* Ag3AsO4 in P-43n, Ge substituting for As, 1 in 4: PET-OMat-S (machine-learned potential) energy of substitution -0.3 eV
* orthorhombic GeS in No. 62, free-standing 2D crystal, 2 layers: PBE0@PBE VBM depth below vacuum 5.6 eV [measured: GeS (orthorhombic (GeS-type, Pnma)): ionisation energy 5.7 eV (photoemission)]
* CoPdNi (110) surface in No. 107, 3.7 Å film: DFT-PBEsol net magnetization 1.0 μ_B/atom
* ZrCuSiAs (100) surface in No. 129, 5.5 Å film: DFT-PBE density of states N(E) averaged over approximately E_F ± 0.2 eV 0.597 states/eV per atom
* calcite-type ZnCO3, neutral vacant carbon site (VC), 40-atom cell: HSEsol computed largest gap near E_F 2.263 eV, computed energy gap between occupied and unoccupied states 1.298 eV, total spin magnetic moment of the cell 4 μB, maximum site-projected spin moment 1.075 μB
* AgAl6 (11-20) surface in No. 148, 3.8 Å film: DFT (LDA) density of states N(E) averaged over approximately E_F ± 0.2 eV 0.362 states/eV per atom
* Mg4InSb in No. 166: DFT-PBEsol a-axis length 4.770 Å, c 23.62 Å
* AuInTe2 in No. 160: PET-OMAD-S (machine-learned potential) volume 33 Å³ per atom
* Sn3Ge6Se2S4Te3 in Cm: PET-OMAD-S (machine-learned potential) formation enthalpy -0.2 eV atom⁻¹
* ScZnInO4 (11-20) surface in No. 160, 3.4 Å film: SevenNet-l3i5+D3(BJ) (machine-learned potential) surface energy σ 1.1 J m⁻²
* Al, (0001)-oriented film, about 12 Å thick, with Co for the outermost Al: DFT-PBE spin polarization ratio near the Fermi energy -46.11 %, maximum site-projected spin moment 1.240 μB
* Sc2Ge2S5, bromine substituting for sulfur (BrS) (next to 3 Sc) in a sheet, 1 in 20: DFT-PBE (remark: doubtful: the moment doesn't fit the electron count, so bands are partly filled on this k-mesh) total spin magnetic moment of the cell 0.554 μB, maximum site-projected spin moment 0.086 μB
* MoW2Se3Te3, free-standing 2D crystal: PW91 (remark: doubtful) VBM depth below vacuum 5.4 eV
* TiNbInC in No. 187, chlorine substituting for carbon (ClC), 1 in 8: DFT-r2SCAN (remark: doubtful: it includes the strain energy of another functional's geometry) energy of substitution 2.9 eV
* Ga3Sc2AlP3N3 in Cm: r2SCAN+rVV10 (remark: doubtful: it includes the strain energy of another functional's geometry) ΔH_mix relative to Ga3Sc2AlN6 (P31m) and Ga3Sc2AlP6 (P31m) -30.05 meV per atom
* tetragonal AgInSe2 (110) surface, 6.4 Å film: DFT-r2SCAN surface energy σ 0.4 J m⁻²
* Al2TaNbO8 in Cm: SCAN harmonic average of the effective mass of holes over crystal directions 2.788 m₀
* CdSbS2Br in No. 12, selenium substituting for bromine (SeBr), 25% Se: DFT-PBEsol total spin magnetic moment of the cell 1 μB, maximum site-projected spin moment 0.421 μB
* In3Al2As2Sb3 in Imm2, (100) surface, 4.4 Å film: SevenNet-l3i5 (machine-learned potential) surface energy σ 0.4 J m⁻²
* RbF (001) surface in No. 225, 13.7 Å film: DFT-PBE computed energy gap 4.9 eV [measured: bulk RbF (Fm-3m): band gap 10.0 eV (approximate value)]
* TiIrSi2 (100) surface in No. 31, 3.9 Å film: PW91 density of states N(E) averaged over approximately E_F ± 0.2 eV 0.962 states/eV per atom
* SrCa2Ga3Ge3H3 in R3: DFT-PBEsol mass per unit volume 4.727 g/cm^3, a-axis length 7.158 Å, c 14.20 Å, average nearest-neighbor distance around Ca (CN = 3) 2.369 Å, average nearest-neighbor distance around Sr (CN = 3) 2.489 Å
* B2 TiZn in No. 221: DFT-PBE (remark: doubtful: it includes the strain energy of another functional's geometry) formation enthalpy -0.2 eV atom⁻¹
* In2Ga4Se3S3, free-standing 2D crystal: PBEsol+D3(BJ) computed energy gap 2.0 eV